DFT results

formula  space group  experiment  method  computed bandgap energy [eV]
MgSiF6  P312  -  DD-r2SCANH  14.74
CsNaPtP2  Cmcm  -  HSE06  0.96
beta-lithium orthovanadate  -  optical gap = 3.87 eV (single crystal, UV-visible transmission edge)  r²SCAN  4.44
In1 P1 S1 Zn1  I2<sub>1</sub>2<sub>1</sub>2<sub>1</sub>  -  DD-RSH-CAM with spin-orbit coupling  2.08